First-principles data

With r²SCAN+rVV10, we obtain for Sr(ClO4)2 (strontium perchlorate) (Fddd, #70) a mean atomic volume of 12 A^3/atom. Experimentally, Sr(ClO4)2 (Pbca) has a volume of 14.79 Å³/atom (298 K, diffraction).
With r2SCAN, we obtain for Ta2Co5Ir (P4/mmm) an anisotropy field μ0H_A (self-consistent r2SCAN) of 9.8 T, a magnetic hardness parameter κ (self-consistent r2SCAN) of 3.36, a theoretical maximum BH product from self-consistent r2SCAN calculations of 37 kJ/m³ and a magnetization μ_0M (r2SCAN) of 0.43 T.
With r2SCAN, we obtain for BiNaTe2 (R-3m, #166) an enthalpy of formation of -0.7 eV per atom.
Calculations on Be3FeTc2 (P6_3/mmc, #194) with r2SCAN yield a modulus of elasticity in shear of 136 GPa and an E-modulus of 337 GPa.
With r2SCAN, we obtain for RhZrGe (Pnma, #62) a density ρ of 8.84 g/cc, a ΔE vs. competing phases of -94 meV/atom, a cohesion energy of 6.01 eV per atom and a DOS at EF of 0.62 per eV per atom.
Calculations on LuRbSe2 (R-3m, #166) with GW (G0W0 from r²SCAN) yield a calculated E_gap of 3.5 eV.
Calculations on Hg3AgPt4 (I4/mmm, #139) with r2SCAN yield a modulus of elasticity in shear of 37 GPa and an E-modulus of 104 GPa.
With r²SCANh, we obtain for TlBa4Cu3O8 (I4/mmm) an enthalpy of formation of -1.8 eV per atom.
With PBE, we obtain for K2TeO3 (potassium tellurate(IV)) (P6_3, #173) an enthalpy of formation of -1.5 eV per atom.
Calculations on SbAs3Te6 (Pm, #6) with r²SCAN+D3 yield a magnetization M of 0.0 μB/atom.
Calculations on PbCl2-type barium dichloride with r²SCAN0 yield a magnetization M of 0.0 μB/atom.
With r²SCAN fit to orders, Monte Carlo, we obtain for Mn2OCN2 (C2, #5) (transition: Néel) a Néel temperature TN from a fit to the energies of magnetic orderings of 320 K.
With r2SCAN, we obtain for Be4Pd3Co (P4/mmm, #123) an enthalpy of formation of -0.5 eV per atom.
Calculations on Sr2Co2O5 (Amm2) with r²SCAN+U yield a calculated E_gap of 1.4 eV.
Calculations on ThLu2S4 (P2/m, #10) with r2SCAN yield a magnetization M of 0.0 μB/atom.
Calculations on Ca3N2 (tricalcium dinitride) (I4/mmm, #139) (non-spin-polarized) with r2SCAN yield a mean atomic volume of 19 A^3/atom.